r²SCAN run on Sc4CoAu3 (#123) finished: magnitude of the Co spin magnetic moment with spin-orbit coupling = 1.53 μ_B, total spin mag. moment incl. SO coupling = 0.75 μB per formula unit
r²SCAN run on Ba6Au5Sn (Immm) finished: interband imaginary permittivity ε″ at 0.5 eV = 38, interband imaginary permittivity ε″ at 0.75 eV = 37, interband imaginary permittivity ε″ at 1 eV = 34, interband imaginary permittivity ε″ at 1.25 eV = 17, interband imaginary permittivity ε″ at 1.5 eV = 13, interband imaginary permittivity ε″ at 2 eV = 6.6
r²SCAN run on NZP-type RbHf2(PO4)3 finished: K_0 = 128 GPa
r²SCAN run on Y5Ni19 (#166) finished: first-neighbor distance r(Ni–Ni) = 2.40 Å, d_NN(Y–Ni) = 2.79 Å
r²SCAN run on Ca4Ag2AuZn (R-3m) finished: formation energy per atom = -0.40 eV atom⁻¹
r²SCAN run on TlBiCr2O8 (#147) finished: density of states effective mass for electrons = 3.1 m0, effective DOS N_c (T = 300 K) = 1.4e+20 cm^-3, energy separation to the next conduction band = 0.22 eV, m_h = 4.0 m0, hole DOS mass m_dh = 3.9 m0, effective density of states at the valence band edge at 300 K = 2e+20 cm^-3
r²SCAN run on Cu2NiSiSe4 (#42) finished: formation energy per atom = -0.34 eV atom⁻¹
r2SCAN+rVV10 run on C2H12FeN10O6 (P-1) finished: electric field gradient (EFG) V_zz at iron nuclei = 9.11 ×10²¹ V/m², quadrupole asymmetry parameter for iron = 0.36, electric field gradient (EFG) V_zz at carbon nuclei = -0.70 ×10²¹ V/m², quadrupole asymmetry parameter for carbon = 0.95
r²SCAN run on CaZrPd2 (#123) finished: K_0 = 83 GPa
r2SCAN+rVV10 run on LaAlTe3 (#62) finished: d_NN(Al–Te) = 2.75 Å, d_NN(La–Te) = 3.21 Å
r²SCAN run on Y2RuGeSi (#12) finished: number of 4d electrons per yttrium atom in filled states = 2.1, occupied Y 4d band center relative to the Fermi level = -2.27 eV, number of 4d electrons per ruthenium atom in filled states = 7.5, occupied Ru 4d band center relative to the Fermi level = -2.38 eV, number of 4s electrons per germanium atom in filled states = 1.3, occupied Ge 4s band center relative to the Fermi level = -9.22 eV
r2SCAN+rVV10 run on La2ZnSe4 (#227) finished: selenium 4p band centre (filled states only, valence band top at zero) = -1.39 eV
r2SCAN+rVV10 run on LiAgPbBr4 (#74) finished: electric field gradient (EFG) V_zz at lithium nuclei = 0.039 ×10²¹ V/m², quadrupole asymmetry parameter for lithium = 0.07, absolute value of the nuclear quadrupole coupling constant of lithium = 0.038 MHz, max. NQR freq. (Li) = 0.019 MHz, electric field gradient (EFG) V_zz at silver nuclei = -6.23 ×10²¹ V/m², quadrupole asymmetry parameter for silver = 0.54
r2SCAN+rVV10 run on Ba5La3Se8 (R-3m) finished: plasma frequency = 3.45 eV, square root of the mean-square Fermi velocity = 6.46 ×10⁵ m/s, ρ_0 × λ = 27.4 ×10⁻¹⁶ Ω m², ω_p,min = 3.45 eV, largest principal value of ω_p = 3.46 eV, ρλ product along the best axis = 27.2 ×10⁻¹⁶ Ω m²
r²SCAN run on Pt2Cu3Zn (#11) finished: product of resistivity and electron mean free path along the least favourable axis = 12.2 ×10⁻¹⁶ Ω m²
r²SCAN run on Sr2MgAu2 (C2/m) finished: interband imaginary permittivity ε″ at 0.5 eV = 80, interband imaginary permittivity ε″ at 0.75 eV = 43, interband imaginary permittivity ε″ at 1 eV = 34, interband imaginary permittivity ε″ at 1.25 eV = 24, interband imaginary permittivity ε″ at 1.5 eV = 18, interband imaginary permittivity ε″ at 2 eV = 9.6
r²SCAN run on HoIrSi3 (#107) finished: K_0 = 141 GPa
r2SCAN+rVV10 run on La2MgBi5 (#65) finished: density of states at the Fermi level = 0.49 per eV per atom
r²SCAN run on Mg3In3Sn2 (#47) finished: 450 nm reflectance = 82 %, 550 nm reflectance = 80 %, 633 nm reflectance = 80 %, 650 nm reflectance = 80 %
r²SCAN run on UPdSn (#194) finished: net spin moment = 0.00 μB per atom
r²SCAN run on RbRa2IO6 (#148) finished: number of 4p electrons per rubidium atom in filled states = 5.9, rubidium 4p band centre (filled states only, valence band top at zero) = -8.91 eV, number of 5p electrons per iodine atom in filled states = 1.4, iodine 5p band centre (filled states only, valence band top at zero) = -5.33 eV, number of 2p electrons per oxygen atom in filled states = 5.2, oxygen 2p band centre (filled states only, valence band top at zero) = -1.79 eV
r²SCAN run on ordered Ba0.5Sr0.5AuIn (#164) finished: N(E_F) with SOC = 0.77 per eV per atom
r2SCAN+rVV10 run on β-cuprous tetrachloroaluminate finished: formation energy per atom = -1.44 eV atom⁻¹
r2SCAN+rVV10 run on NaSmSe2 (#166) finished: B/G ratio = 1.52, compressional wave velocity = 3.90 km s⁻¹, sound velocity v_T (shear mode) = 2.31 km s⁻¹, Debye-averaged speed of sound = 2.56 km s⁻¹, T_Debye = 256 K, minimum lattice thermal conductivity κ_min = 0.54 W/mK
r²SCAN run on La2LuRhO6 (P21/c) finished: energy above the hull (EAH) = 12 meV atom⁻¹, crystal binding energy relative to isolated atoms = 6.54 eV atom⁻¹, mass per unit volume = 8.03 g/cm^3
r²SCAN run on Zr3RhPt2ZnAl2 (#38) finished: computed E_g = 0.00 eV
r²SCAN run on Zr3Ag (#44) finished: plasma frequency = 3.06 eV, square root of the mean-square Fermi velocity = 2.69 ×10⁵ m/s, ρ_0 × λ = 15.6 ×10⁻¹⁶ Ω m², ω_p,min = 2.94 eV, largest principal value of ω_p = 3.27 eV, ρλ product along the best axis = 13.6 ×10⁻¹⁶ Ω m²
r²SCAN run on NaLi2ZnF6 (#15) finished: Bader partial charge averaged over Na sites = 0.90 e, Bader partial charge averaged over Li sites = 0.91 e, Bader partial charge averaged over Zn sites = 1.74 e, Bader partial charge averaged over F sites = -0.74 e
r²SCAN run on Sr2Mg2Au (#15) finished: cell volume per atom = 30.8 Å³/atom
r²SCAN run on diiron arsenide (#129) (remark: metallic, and in good metals electrons carry most of the heat) finished: B/G ratio = 3.17, compressional wave velocity = 4.52 km s⁻¹, sound velocity v_T (shear mode) = 2.13 km s⁻¹, Debye-averaged speed of sound = 2.40 km s⁻¹, T_Debye = 296 K, minimum lattice thermal conductivity κ_min = 0.84 W/mK; vs experiment: Debye temperature = 296 K (polycrystal, calorimetric, low-temperature specific heat)
r²SCAN run on Sr2PdGe2 (C2/m) finished: C44 = 33.7 GPa, C55 = 27.5 GPa, C66 = 24.7 GPa, C15 = -6.2 GPa, C25 = -6.9 GPa, C35 = -11.5 GPa
r2SCAN+U+rVV10 run on KSrFe2I8 (#1) finished: cell volume per atom = 40.8 Å³/atom